{"formula": "IrRh2CoO8", "sg": "Cmmm", "case": "neutral O vacancy (next to 1 Co and 2 Rh), 24-atom cell", "xc": "GGA-PBEsol", "mean radial displacement of the defect's first coordination shell (positive outward) [Å]": -0.015, "maximum host-atom displacement [Å]": 0.065}
{"formula": "Pd3In2As", "sg": "Cmc21", "case": "(100) surface, 17.4 Å film", "xc": "GGA-PBEsol", "remark": "doubtful: the cells may differ in a second way, such as a distortion that only some of them made, so their differences needn't come from the stated change", "WF [eV]": 4.20}
{"formula": "Zr4VCN4", "sg": "Cm", "xc": "GGA-PBEsol", "density of states within about 0.4 eV of the Fermi energy [states/eV per atom]": 0.389}
{"formula": "Sc5Co4Ga", "sg": "P4/mmm, no. 123", "xc": "GGA-PBEsol", "remark": "doubtful", "spin polarization near E_F [%]": 26.01}
{"formula": "Mn3Fe5", "sg": "Pmm2", "xc": "GGA-PBEsol", "remark": "doubtful", "mean atomic volume [Å3/atom]": 10.0}
{"formula": "Mg2MnI6", "sg": "P-31m, no. 162", "xc": "rVV10", "remark": "doubtful", "hole effective mass m_h* harmonically averaged over directions [mₑ]": 0.796}
{"formula": "Au3In2Sn", "case": "(010) film, about 8 Å thick (on the ordered crystal's own axes)", "xc": "r2SCAN meta-GGA", "remark": "doubtful", "density of states within about 0.2 eV of the Fermi energy [states/eV per atom]": 0.434}
{"formula": "GaAl2PSb2", "sg": "Cm", "xc": "PET-OMAD-S+D3(BJ) (machine-learned potential)", "bulk modulus B [GPa]": 64}
{"formula": "Pd4Cu3Sn2", "sg": "C2/m", "case": "neutral Pd vacancy (next to 4 Cu, 4 Pd and 4 Sn), 36-atom cell, from the pure elements", "xc": "HSE06 hybrid DFT", "remark": "doubtful: it includes the strain energy of another functional's geometry", "defect formation energy [eV]": 1.50}
{"formula": "Cu2SiSe3", "sg": "Cmc21, no. 36", "xc": "MACE-MPA-0 (machine-learned potential)", "mean atomic volume [Å3/atom]": 21.3}
{"formula": "ZrNiBi", "sg": "Cmcm, no. 63", "case": "sheet, 1 layer", "xc": "BEEF-vdW", "WF [eV]": 4.25}
{"formula": "CaPdBi", "case": "(110) film, about 7 Å thick, with La for the outermost Ca", "xc": "HSE06 hybrid DFT", "calculated E_g [eV]": 0.00}
{"formula": "HZn2BO4", "sg": "P21, no. 4", "xc": "r2SCAN meta-GGA", "calculated width of the largest electronic gap close to E_F [eV]": 3.578, "calculated HOMO-LUMO energy gap ΔE_HL [eV]": 3.578, "measured": "band gap 5.33 eV (powder, 295 K, diffuse reflectance)"}
{"formula": "(1 0 1)-oriented ScTi4Ir5 surface", "sg": "P4/mmm, no. 123", "case": "8.7 Å film", "xc": "HSE06 hybrid DFT", "remark": "doubtful: it includes the strain energy of another functional's geometry", "surface energy σ [J m-2]": 2.58}
{"formula": "Ge2Te2S", "sg": "Cmc21", "xc": "r2SCAN meta-GGA", "density of states within about 0.2 eV of the Fermi energy [states/eV per atom]": 0.391}
{"formula": "Au4Zn3In", "sg": "P4/mmm, no. 123", "case": "v_Zn⁰ (site 1 of 3), 32-atom cell", "xc": "r2SCAN+D3(BJ)-ATM+SOC", "remark": "doubtful", "density of states within about 0.4 eV of the Fermi energy [states/eV per atom]": 0.260}
{"formula": "Mg3V2O8", "sg": "Cmce", "case": "W substituting for Mg (site 1 of 2), 1 in 6", "xc": "HSE06 hybrid DFT", "ΔE_sub [eV]": 3.95}
{"formula": "Cd3SnSe4", "sg": "P4/mmm, no. 123", "case": "Sn_Cd⁰ (site 2 of 2), 32-atom cell", "xc": "HSE12", "density of states within about 0.4 eV of the Fermi energy [states/eV per atom]": 0.086}
{"formula": "Al6PAs3Sb2", "sg": "Pm, no. 6", "case": "Li_i⁰, 24-atom cell, from the pure elements", "xc": "GGA-PBEsol", "defect formation energy [eV]": 0.09}
{"formula": "W2IrRhNi8", "sg": "P-4m2, no. 115", "xc": "r2SCAN meta-GGA", "density of states within about 0.4 eV of the Fermi energy [states/eV per atom]": 0.996, "energy of mixing ΔE_mix (reference states: WRhNi4 and WIrNi4, both in space group F-43m) [meV/atom]": 0.495}
{"formula": "CaMo2O4", "sg": "Imma", "xc": "PBEsol+SOC", "largest atomic spin magnetic moment [μ_B]": 1.706, "maximum absolute site-resolved orbital moment m_orb [μ_B]": 0.052}
{"formula": "(0 0 1)-oriented CaBi2O4 surface", "sg": "C2/m, no. 12", "case": "6.1 Å film", "xc": "HSE06 hybrid DFT", "calculated E_g (direct) [eV]": 3.697}
{"formula": "Mn3AlTe6", "sg": "P1, no. 1", "xc": "HSE03", "largest atomic spin magnetic moment [μ_B]": 4.256}
{"formula": "VW7", "sg": "P4/mmm, no. 123", "case": "Va_W⁰ (site 2 of 4), 32-atom cell, V-rich", "xc": "HSE06 hybrid DFT", "remark": "doubtful: it includes the strain energy of another functional's geometry", "defect formation energy [eV]": 4.84}